Simulation summary

According to r²SCAN+rVV10, KLi$_{2}$(OH)$_{3}$ (P2$_{1}$/m, No. 11) has a V/N of 9.2 Å3/atom.
According to r²SCAN, MgBe$_{2}$P$_{2}$ (P$\bar{3}$m1, No. 164) has a V/N of 14.3 Å3/atom.
At the r²SCAN+rVV10 level, BaSrAg$_{2}$P$_{2}$ (P$\bar{3}$m1, No. 164) shows a V/N of 24.3 Å3/atom.
At the r²SCAN+U level, FeInAlF$_{6}$ (C2, No. 5) shows a V/N of 15.8 Å3/atom.
According to r²SCAN+rVV10, Pd(NO$_{3}$)$_{2}$ (P2$_{1}$/c, No. 14) has a V/N of 11.7 Å3/atom.
According to r²SCAN, Li2P2S6 (C2/m) has a V/N of 21.2 Å3/atom. Experimentally, Li2P2S6 (C2/m) has a volume of 20.67 Å³/atom (diffraction).
According to r²SCAN, Ag$_{5}$F$_{7}$ (P$\bar{1}$, No. 2) has a V/N of 14.4 Å3/atom.
According to r²SCAN, MgZn$_{2}$BeO$_{4}$ (I$\bar{4}$2m, No. 121) has a V/N of 10.3 Å3/atom.
At the r²SCAN+U level, melilite Sr$_{2}$CoSi$_{2}$O$_{7}$ shows a V/N of 13.9 Å3/atom.
According to r²SCAN, Na$_{2}$Si$_{2}$O$_{5}$ (P2$_{1}$/c, No. 14) has a V/N of 12.9 Å3/atom. In the lab, Na2Si2O5 (P21/c) shows a volume of 12.80 Å³/atom (diffraction).
According to r²SCAN+U, CaMoF$_{5}$ (C2/c, No. 15) has a V/N of 15.9 Å3/atom.
According to r²SCAN, NaTa$_{3}$O$_{8}$ (Ibam, No. 72) has a V/N of 11.0 Å3/atom. Experimentally, it has a volume of 11.05 Å³/atom (diffraction).
At the r²SCAN level, LaRh$_{2}$P$_{2}$ (P4/nmm, No. 129) shows a V/N of 17.0 Å3/atom.
According to r²SCAN+rVV10, Ba2Cu2ThSe5 (C2/m) has a V/N of 26.3 Å3/atom.
According to r²SCAN, Li$_{3}$NbO$_{4}$ (Pmn2$_{1}$, No. 31) has a V/N of 11.2 Å3/atom. In experiments on Li3NbO4 (C2/m), the volume is 9.48 Å³/atom (300 K, diffraction).
According to r²SCAN+rVV10, CsSmZnTe$_{3}$ (Cmcm, No. 63) has a V/N of 36.4 Å3/atom. Experiment gives it a volume of 36.31 Å³/atom (153 K, diffraction).
At the r²SCAN level, Ba3MoO6 (P21/c) shows a V/N of 16.9 Å3/atom.
At the r²SCAN level, Sr$_{2}$AgF$_{6}$ (Cmce, No. 64) shows a V/N of 15.7 Å3/atom.
At the r²SCAN+U level, Cs$_{2}$NaTiF$_{6}$ (C2/m, No. 12) shows a V/N of 17.5 Å3/atom. In the lab, Cs2NaTiF6 (P-3m1) shows a volume of 17.47 Å³/atom (diffraction).
According to r²SCAN, MgNbOsAl (F$\bar{4}$3m, No. 216) has a V/N of 15.5 Å3/atom.
According to r²SCAN, Ca$_{2}$Cu$_{2}$HfS$_{5}$ (C2/m, No. 12) has a V/N of 19.3 Å3/atom.
At the r²SCAN level, Ag5(PO4)Se (P4/nmm) shows a V/N of 15.7 Å3/atom.
At the r²SCAN level, Ba$_{3}$Cu$_{2}$Al$_{2}$F$_{16}$ (P2$_{1}$, No. 4) shows a V/N of 13.4 Å3/atom. In the lab, it shows a volume of 13.51 Å³/atom (diffraction).
According to r²SCAN, Ca$_{10}$V$_{6}$O$_{25}$ (P$\bar{6}$, No. 174) has a V/N of 14.3 Å3/atom.
According to r²SCAN, Ba$_{2}$CrTaS$_{6}$ (R$\bar{3}$m, No. 166) has a V/N of 23.1 Å3/atom.
At the r²SCAN level, Sr$_{3}$MgSb$_{2}$O$_{9}$ (P$\bar{3}$m1, No. 164) shows a V/N of 12.7 Å3/atom.
At the r²SCAN+U level, tetragonal Sr3FeMoO7 (I4mm, tetragonal) shows a V/N of 13.5 Å3/atom.
According to r²SCAN, KAsO$_{2}$ (Pbcm, No. 57) has a V/N of 18.0 Å3/atom. In experiments on it, the volume is 18.03 Å³/atom (diffraction).
At the r²SCAN level, Cs$_{2}$Sr$_{2}$(CO$_{3}$)$_{3}$ (I2$_{1}$3, No. 199) shows a V/N of 15.9 Å3/atom.
According to r²SCAN+U, orthorhombic YMnO$_{3}$ (Pnma, No. 62) has a V/N of 11.4 Å3/atom. When YMnO3 (P63cm) is measured, the volume is 12.49 Å³/atom (diffraction).
At the r²SCAN+rVV10 level, Mg$_{2}$CdSe$_{3}$ (Cc, No. 9) shows a V/N of 26.8 Å3/atom.
At the r²SCAN level, K$_{2}$Se$_{2}$O$_{7}$ (C2/c, No. 15) shows a V/N of 16.4 Å3/atom.